Q: What does PBEsol give for MnCr2S4 in C2/m (+1.2% uniaxial strain along [010])?
A: The magnetization M is 0.15 Bohr magnetons per atom.
In the lab, unstrained MnCr2S4 (Fd-3m) shows a saturation moment per atom of 0.1857 μB (powder, 4.2 K, magnetisation).

Q: What does PW91 give for Ba₂La₂MnO₆ in No. 139?
A: The magnetization M is 0.37 Bohr magnetons per atom.

Q: What does PBE give for MnCd₃ in No. 123 (+0.75% [100]/[001] shear strain)?
A: The magnetization M is 0.00 Bohr magnetons per atom.

Q: What does PBE give for MnInAl in Fmmm?
A: The magnetization M is 0.61 Bohr magnetons per atom.

Q: What does PBEsol give for MnHgSSe in No. 156?
A: The magnetization M is 1.24 Bohr magnetons per atom.

Q: What does r2SCAN give for strontium iron niobate in No. 123 (fixed Sr₂AlNbO₆ cell)?
A: The magnetization M is 0.46 Bohr magnetons per atom.

Task: estimate the WC result for Fe2PtPd in Pmmm.
Answer: magnetization M 1.66 Bohr magnetons per atom

Task: estimate the AM05 result for CrMnP₂ in No. 164.
Answer: magnetization M 0.33 Bohr magnetons per atom

Q: What does PBEsol give for an ultrathin sheet of MnTiCl₆ (biaxially strained in plane by +2.4%)?
A: The magnetization M is 0.62 Bohr magnetons per atom.

Task: estimate the r2SCAN result for awaruite (Ni₃Fe).
Answer: magnetization M 1.30 Bohr magnetons per atom
Experiment gives it a saturation moment per atom of 1.2 μB (Cu3Au type, 0 K, ordered state).

Q: What does LDA+U give for CdCrF4 in I4/mcm (+3% shear strain between [110] and [001])?
A: The magnetization M is 0.67 Bohr magnetons per atom.

Q: What does AM05 give for cubic perovskite SrCoO3 in Pm-3m (spins alternating (110) planes)?
A: The magnetization M is 0.00 Bohr magnetons per atom.
When SrCoO3 (cubic perovskite, Pm-3m) is measured, the saturation moment per atom is 0.5 μB.

Task: estimate the rev-vdW-DF2+U result for cubic potassium manganese fluoride (ferromagnetic).
Answer: magnetization M 1.00 Bohr magnetons per atom

Task: estimate the r2SCAN result for Ni in Fm-3m.
Answer: magnetization M 0.75 Bohr magnetons per atom
Experimentally, Ni (Fm-3m) has a saturation moment per atom of 0.6 μB (bulk value).

Task: estimate the PW91 result for MnVO₄ in No. 65.
Answer: magnetization M 0.56 Bohr magnetons per atom

Q: What does PBE give for Mg₁₄CuCoO₁₆ in No. 123 (-4.5% (001) biaxial strain, out-of-plane dimension fixed) (remark: doubtful: a reported test of magnetic order or of stability may not show what is said of it)?
A: The magnetization M is 0.01 Bohr magnetons per atom.

Task: estimate the PBE result for Mn₂PtNi₅ in No. 65.
Answer: magnetization M 1.16 Bohr magnetons per atom

Task: estimate the r²SCAN+D3(BJ) result for VSnS₂Se₂ in No. 156.
Answer: magnetization M 0.17 Bohr magnetons per atom

Task: estimate the PBE result for Co₃AlB₂ in No. 181.
Answer: magnetization M 0.11 Bohr magnetons per atom

Task: estimate the LDA result for Ru₂Co₅Ni in No. 123.
Answer: magnetization M 0.65 Bohr magnetons per atom

Q: What does PBEsol give for MgNiO₂ in No. 12 (remark: not the ground state)?
A: The magnetization M is 0.00 Bohr magnetons per atom.

Task: estimate the revPBE result for FeNiB₂ in No. 74.
Answer: magnetization M 0.19 Bohr magnetons per atom

Task: estimate the vdW-DF-C09 result for Ti2MnFe in P4/mmm.
Answer: magnetization M 0.13 Bohr magnetons per atom

Task: estimate the r2SCAN result for MnPd₃O₄ in No. 223.
Answer: magnetization M 0.00 Bohr magnetons per atom

Q: What does revPBE give for DyY in P-6m2?
A: The magnetization M is 2.25 Bohr magnetons per atom.

Q: What does PBE give for Co2RhNiP2 in P-62m (-1% uniaxial strain along [0001])?
A: The magnetization M is 0.12 Bohr magnetons per atom.

Task: estimate the PBEsol result for HoOs₂Pb₂ in No. 139 (fixed HoOs₂Sn₂ cell).
Answer: magnetization M 0.71 Bohr magnetons per atom

Task: estimate the PBEsol result for B2 iron monoaluminide ((001) plane strained biaxially by +1%).
Answer: magnetization M 0.37 Bohr magnetons per atom

Q: What does SCAN give for Pb₂HfRuO₆ in No. 225 (remark: doubtful: the run may have ended in a false, metastable or unconverged electronic or spin state)?
A: The magnetization M is 0.00 Bohr magnetons per atom.

Q: What does PBE give for NaCoCl₃ in No. 63 ((001) plane strained biaxially by +1.6%)?
A: The magnetization M is 0.60 Bohr magnetons per atom.

Task: estimate the r2SCAN result for manganotapiolite (manganese tantalate) (fixed MgTa₂O₆ cell).
Answer: magnetization M 0.56 Bohr magnetons per atom

Q: What does PBEsol give for CoNiAl₂ in No. 10 ((010) plane strained biaxially by -0.75%)?
A: The magnetization M is 0.15 Bohr magnetons per atom.